| Crystal | Space group | System | Functional | Remark | Result | expt. |
|---|---|---|---|---|---|---|
| BiSb3Te6 | Pm | sheet, 2 layers | r²SCAN+D4 | - | computed band gap 0.57 eV | bulk BiSb3Te6 (alloy, R-3m): band gap 0.17 eV (FTIR absorption edge) |
| WSiC2 | P3m1 | point defect B_{Si} (site 2 of 2), 1 out of 8 | PBE | - | cell length a 3.105 Å; cell parameter along the c axis 11.02 Å; avg. dopant–NN distance (4 neighbors) 1.766 Å; volume change per atom -1.861 % | - |
| CsCNS | Pnma | - | SevenNet-0 (machine-learned potential) | - | V/N 28.2 Å³ per atom | volume 26.31 Å³/atom (diffraction) |
| ZnTlY3P4 | P-43m | - | PBEsol | - | computed largest gap near EF 0.977 eV; computed electronic gap between occupied and empty levels 0.977 eV | - |
| SbAsN2 | - | two-dimensional structure | PBE | - | VBM depth below vacuum 4.88 eV | - |
| hafnium(IV) oxide (HfO2) | P42/nmc | (100)-oriented surface, film 7.1 angstroms in thickness | LDA | - | VBM depth below vacuum 6.12 eV | - |
| PdPt3S4 | Fmmm | neutral Pd-on-Pt antisite (site 2 of 2), 24-atom cell, from the pure elements | PBEsol | - | formation energy E_f 0.08 eV | - |
| BiSbTe3 | - | point defect Te_{Bi}^{0} in a sheet, 20-atom supercell, elemental reference states | LAK | doubtful: it includes the strain energy of another functional's geometry | formation energy E_f 1.25 eV | - |
| Al2RhRu(110) surface | P4/mmm | film 4.2 angstroms in thickness | PBEsol | - | D(E) averaged from about 0.2 eV below to about 0.2 eV above EF 1.005 states/eV per atom | - |
| RhKRbF6 | F-43m | - | PBEsol | - | largest local spin magnetic moment μ_spin 0.679 μB | - |
| RuPt4 | I4/mmm | neutral Pt-on-Ru antisite, 25-atom cell | PBEsol | - | D(E) averaged from about 0.4 eV below to about 0.4 eV above EF 1.358 states/eV per atom | - |
| YGa4InN6 | P3m1 | point defect C_{N} (site 3 of 6), 1 out of 18 | PBEsol | - | computed largest gap near EF 1.030 eV; computed electronic gap between occupied and empty levels 0.000 eV | - |
| B20 MnSi | P213 | - | LDA | - | net magnetization 0.50 μB/atom | saturation moment per atom 0.2 μB (B20, spontaneous moment per Mn; helimagnetic in zero field) |
| ordered ReSi0.5Ge0.5(100) surface | P21 | film 4.9 angstroms in thickness | PBEsol | - | work function φ 4.83 eV | - |
| Si4GeC3 | P-43m | point defect As_{Ge}, 1 out of 4 | PBEsol | - | D(E) averaged from about 0.4 eV below to about 0.4 eV above EF 0.048 states/eV per atom | - |
| scheelite-type silver(I) perrhenate | - | point defect Va_{Ag}^{0}, 48 atoms/cell | BLYP | - | total spin moment ms of the cell 1 μB; largest local spin magnetic moment μ_spin 0.108 μB | - |